Computed values

compound, symmetry, case, method, remark, result, measured
trigonal cobalt(III) chloride, P-31m, -, HSE06, -, computed electronic band gap 3.07 eV, -
tetragonal Sn3Ge3Se5Te, P4mm, -0.8% biaxial strain in the (001) plane, HSE06, -, computed minimum direct band gap 0.512 eV; energy relative to the unstrained structure 1.704 meV/atom; avg. in-plane stress (+ = tension) -1.213 GPa, -
rhombohedral Cu3NbTi3, R3m, -, SevenNet-0 (machine-learned potential), -, shear modulus (VRH average) 14.58 GPa; Young's modulus (Voigt–Reuss–Hill average) 42.00 GPa; c11 127.7 GPa; c12 98.32 GPa; c13 104.7 GPa; c33 217.1 GPa, -
RuB, P-6m2, +0.8% uniaxial strain along [11-20], r²SCAN, -, average transverse strain -0.183 %, -
tetragonal ordered Cs0.5Rb0.5MgBi, P4mm, -, r²SCAN, -, m_h* (harmonic average over directions) 0.433 mₑ; shear modulus (VRH average) 11.03 GPa; Young's modulus (Voigt–Reuss–Hill average) 27.46 GPa; c11 45.40 GPa; c12 6.36 GPa, -
orthorhombic Ti2Zr4BSb2, Amm2, -1% biaxial strain in the (100) plane, PBEsol, -, DOS within ~0.2 eV of E_F 0.375 states/eV per atom; energy relative to the unstrained structure 2.639 meV/atom; avg. in-plane stress (+ = tension) -2.337 GPa, -
tetragonal ordered LaAs0.8P0.2, I4/mmm, -, HSE06, doubtful: the gap is so narrow that the bands may be crossed or inverted, computed electronic band gap 0.05 eV, -
orthorhombic CI2Se4, Pna2_1, at 2 GPa, r²SCAN+D3(BJ), -, m_h* (harmonic average over directions) 1.623 mₑ, -
L12 Pd3Fe, Pm-3m, "-2.4% uniaxial strain along [110], other dimensions held", r²SCAN, -, magnetization M 1.11 μB/atom, unstrained Pd3Fe (Pm-3m): saturation moment per atom = 1.147 μB (experimental moment per unit cell)
tetragonal AlRh2W, P4/mmm, -2% biaxial strain in the (100) plane, HSE06, -, V/N 13.3 A^3/atom, -
hexagonal SnZnCa, P6_3/mmc, -, SG4, -, DOS within ~0.2 eV of E_F 0.232 states/eV per atom, -
cubic lanthanum titanium trioxide, Pm-3m, -, PBEsol, -, DOS within ~0.2 eV of E_F 0.396 states/eV per atom, -
monoclinic magnesium metasilicate, P2_1/c, +3% biaxial strain in the (100) plane, EV93, -, electron band mass 0.45 mₑ, -
tetragonal ordered Sc0.5In0.5BN2, P4/mmm, -, PBEsol, -, bulk elastic modulus 215 GPa, -
LiAuF2, R-3m, -, r²SCAN50, -, computed electronic band gap 5.51 eV, -
NbCo3NiAg, Cc, -, MACE-MPA-0 (machine-learned potential), -, shear modulus (VRH average) 87.19 GPa; Young's modulus (Voigt–Reuss–Hill average) 228.7 GPa; Γ-point frequency of the computational cell's topmost phonon branch 304.8 cm⁻¹; configurational energy (R3m ordering taken as zero) -0.077 meV/atom; Voigt-Reuss-Hill Poisson ratio ν_VRH 0.312; v_L (polycrystal) 5.819 km/s, -
triclinic PtCrF6, P-1, on the lattice of CuPtF6, SevenNet-0 (machine-learned potential), doubtful, shear modulus (VRH average) 21.30 GPa; Young's modulus (Voigt–Reuss–Hill average) 53.83 GPa; Voigt-Reuss-Hill Poisson ratio ν_VRH 0.264; v_L (polycrystal) 3.395 km/s; transverse acoustic velocity v_T in polycrystalline form 1.924 km/s; Θ_D (elastic) 270.7 K, -
Sn2Se, P63/mmc, -, PET-MAD-S 1.6 (machine-learned potential), -, c44 11.82 GPa; Voigt-Reuss-Hill Poisson ratio ν_VRH 0.384; v_L (polycrystal) 3.051 km/s; transverse acoustic velocity v_T in polycrystalline form 1.324 km/s; Θ_D (elastic) 149.0 K, -
orthorhombic carbon disulfide, Cmce, -, LDA, doubtful: it relaxed to a cell whose proportions differ from the given one's by over 8%, V/N 21.5 A^3/atom, -
orthorhombic In2RuYb, Cmcm, on the lattice of YbNiIn2, PBEsol, -, DOS within ~0.2 eV of E_F 1.421 states/eV per atom, -
orthorhombic InSr, Cmcm, -, HSE06, -, bulk elastic modulus 27 GPa, -
tetragonal Ge2Si, I4/mmm, started as MoSi2 type, HSE06, doubtful: it includes the strain energy of another functional's geometry, formation energy from the elements 0.56 eV per atom, -
rhombohedral molybdenum diselenide, R-3m, on the lattice of SnSe2, rev-vdW-DF2, -, mean nearest-neighbour distance 2.652 angstrom; mean distance d_avg of the 6 nearest atoms from the Mo site 2.652 angstrom, -
monoclinic SnFBr, P2_1/m, -, TASK, -, computed minimum direct band gap 3.463 eV, -